MACE-MPA-0 (machine-learned potential) gives TaMoCo₂ (P2₁/m) a volume of 13.4 Å³/atom. GFN1-xTB (tight binding) predicts that GaAl₅P₆ (P31m) (under uniaxial strain of +0.5% in the [11-20] direction) has an energy relative to the unstrained cell of 0.177 meV/atom and a uniaxial stress, positive in tension of 0.506 GPa. DFT (PBEsol) gives Ti₂PtNiCu₂Al₂ (P-4m2) a volume of 13.4 Å³/atom. r2SCAN meta-GGA predicts that SrIrPd (Imma) has a volume of 19.5 Å³/atom. rVV10 gives InScBrI3 (P1) (remark: doubtful: it relaxed to a cell whose proportions differ from the given one's by over 8%) a volume of 39.2 Å³/atom. r2SCAN meta-GGA predicts that zinc-blende HgSe (F-43m) has a volume of 29.7 Å³/atom. Experimentally, HgSe (F-43m) has a volume of 28.07 Å³/atom (diffraction). HSE06 hybrid DFT predicts that Zn9Se8 (Fm-3m) (remark: doubtful: it includes the strain energy of another functional's geometry) has an energy of formation of -0.55 eV/atom. PET-MAD-S 1.6 (machine-learned potential) gives AgSnBi₂Te₄ (P2/m) (at p = 2 GPa) a volume of 30.2 Å³/atom.